ordered Hf₀.₇₅Ti₀.₂₅RhSi (Pm) was studied in r²SCAN, where its a-axis lattice constant equals 6.435 Å, its unit cell dimension b equals 3.877 Å, its unit-cell parameter c equals 7.366 Å, its theoretical density equals 10.01 g/cc and its mean nearest-neighbour distance equals 2.523 Å.
Within r²SCAN, Cd₂GeLa₂ (Cmcm) is found to have an a-axis lattice constant of 4.302 Å, a unit cell dimension b of 28.55 Å, a unit-cell parameter c of 4.628 Å, a theoretical density of 6.723 g/cc, a mean nearest-neighbour distance of 2.957 Å and a shortest Cd nearest-neighbour distance of 2.728 Å.
Within r²SCAN, ordered PbSnS₀.₅Te₁.₂₅Se₀.₂₅ (P2/m) is found to have an a-axis lattice constant of 7.676 Å, a unit cell dimension b of 4.436 Å, a unit-cell parameter c of 14.69 Å, a theoretical density of 7.029 g/cc, a mean nearest-neighbour distance of 3.077 Å and a conventional unit cell angle β of 99.99 degrees.
Within HSE06+D3, C₁₄H₁₂Cl₆Si₂ (P1̄) (at p = 1.5 GPa) is found to have an a-axis lattice constant of 6.105 Å, a unit cell dimension b of 8.507 Å, a unit-cell parameter c of 9.107 Å, a theoretical density of 1.799 g/cc, a mean nearest-neighbour distance of 1.315 Å and a shortest H nearest-neighbour distance of 1.080 Å.
Within r²SCAN, epsilon-FeSi (P213) is found to have an a-axis lattice constant of 4.405 Å, a theoretical density of 6.524 g/cc, a mean nearest-neighbour distance of 2.257 Å, a shortest Fe nearest-neighbour distance of 2.257 Å and a longest Fe–neighbour distance in the first coordination sphere of 2.701 Å. Measurements on FeSi (P213) find a = 4.489 Å (B20, 298 K) and a density of 6.16 g/cm³ (X-ray).
Within r2SCAN+D3(BJ), S₈SnVW₂ (Imm2) (-2.25% equibiaxial strain in (010)) is found to have an a-axis lattice constant of 3.193 Å, a unit cell dimension b of 24.75 Å, a unit-cell parameter c of 5.569 Å, a theoretical density of 5.990 g/cc, a mean nearest-neighbour distance of 2.402 Å and a shortest S nearest-neighbour distance of 2.360 Å.
Within r²SCAN, Bi₃Ca₇O₂ (I4/mmm) (+0.8% equibiaxial strain in (001)) is found to have an a-axis lattice constant of 4.769 Å, a unit-cell parameter c of 26.69 Å, a theoretical density of 5.140 g/cc, a mean nearest-neighbour distance of 2.698 Å, a shortest Bi nearest-neighbour distance of 3.238 Å and a longest Bi–neighbour distance in the first coordination sphere of 3.453 Å.
ordered Ba₀.₅Sr₀.₅AgSb (P3̄m1) was studied in r²SCAN, where its a-axis lattice constant equals 4.821 Å, its unit-cell parameter c equals 8.989 Å, its theoretical density equals 6.280 g/cc and its mean nearest-neighbour distance equals 3.040 Å.
Within r²SCAN, Cr₂IrO₈Sb (Cmmm) (uniaxially strained by -0.75% along [001]) (remark: doubtful) is found to have an a-axis lattice constant of 6.381 Å, a unit cell dimension b of 6.470 Å, a unit-cell parameter c of 6.095 Å, a theoretical density of 7.206 g/cc, a mean nearest-neighbour distance of 1.956 Å and a shortest Cr nearest-neighbour distance of 1.949 Å.
AsAt₃P₂Sr₆ (C2/m) (uniaxially strained by +1% along [100]) was studied in r²SCAN, where its a-axis lattice constant equals 8.026 Å, its unit cell dimension b equals 13.74 Å, its unit-cell parameter c equals 16.22 Å, its theoretical density equals 4.870 g/cc, its mean nearest-neighbour distance equals 3.192 Å and its shortest P nearest-neighbour distance equals 3.037 Å.
Within r²SCAN, Ca₂LaNbO₆ (P2₁/c) (uniaxially strained by +1% along [001]) is found to have an a-axis lattice constant of 5.659 Å, a unit cell dimension b of 5.978 Å, a unit-cell parameter c of 10.06 Å, a theoretical density of 4.832 g/cc, a mean nearest-neighbour distance of 2.099 Å and a shortest Nb nearest-neighbour distance of 1.979 Å.
Within HSE06+D3, C₁₂H₈N₂O₄ (P1̄) (at p = 1 GPa) is found to have an a-axis lattice constant of 3.621 Å, a unit cell dimension b of 6.217 Å, a unit-cell parameter c of 10.64 Å, a theoretical density of 1.734 g/cc, a mean nearest-neighbour distance of 1.157 Å and a shortest N nearest-neighbour distance of 1.321 Å. In experiments on C12H8N2O4 (P-1), a = 3.738, b = 6.393, c = 10.779 Å (single crystal, 298 K, single-crystal X-ray diffraction, on the paper's own axes).